{"formula": "CaInI3", "sg": "P2_1/m", "xc": "rVV10", "harmonic average of the effective mass of holes over crystal directions [mₑ]": 0.617, "Voigt–Reuss–Hill shear modulus [GPa]": 6.27, "Hill-averaged Young's modulus [GPa]": 16.73, "total energy with respect to the R3m structure [meV atom⁻¹]": -78.34, "Poisson's ratio from the Hill-averaged bulk and shear moduli": 0.334}
{"formula": "tetragonal yttrium orthoniobate", "sg": "I4_1/a", "case": "ε_biax = -2% in the (001) plane", "xc": "PBEsol", "remark": "doubtful", "harmonic average of the effective mass of holes over crystal directions [mₑ]": 1.831}
{"formula": "SrCu2S2", "sg": "I4/mmm", "xc": "optB88-vdW", "harmonic average of the effective mass of holes over crystal directions [mₑ]": 1.294, "Voigt–Reuss–Hill shear modulus [GPa]": 29.00, "Hill-averaged Young's modulus [GPa]": 76.96, "C11 [GPa]": 141.7, "C12 [GPa]": 28.40}
{"formula": "CdI2-type stannic selenide", "case": "ε_biax = -0.75% in the (10-10) plane", "xc": "r2SCAN+D3(BJ)", "harmonic average of the effective mass of holes over crystal directions [mₑ]": 0.832, "strain energy [meV atom⁻¹]": 0.753, "mean biaxial stress (tension positive) [GPa]": -0.581}
{"formula": "CFN", "sg": "I4mm", "xc": "r2SCAN+D4", "remark": "doubtful", "harmonic average of the effective mass of holes over crystal directions [mₑ]": 3.978}
{"formula": "YNaPb2S4", "sg": "P2/m", "xc": "LDA", "harmonic average of the effective mass of holes over crystal directions [mₑ]": 0.386}
{"formula": "NiCO3 (nickelous carbonate)", "sg": "R-3c", "case": "uniaxial ε_[1-100] = +2%, ε⊥ = 0", "xc": "PBEsol", "remark": "not the ground state", "harmonic average of the effective mass of holes over crystal directions [mₑ]": 1.864, "maximum spin magnetic moment on a single atom [μ_B]": 1.595, "strain energy [meV atom⁻¹]": 2.900, "tension-positive uniaxial stress [GPa]": 5.798, "measured": "NiCO3 (R-3c): ordered moment 1.9 μB (for Ni, at 4.5 K, by neutron diffraction, on a powder)"}
{"formula": "CdZn5S4Te2", "sg": "R3", "xc": "vdW-DF-cx", "harmonic average of the effective mass of holes over crystal directions [mₑ]": 0.339}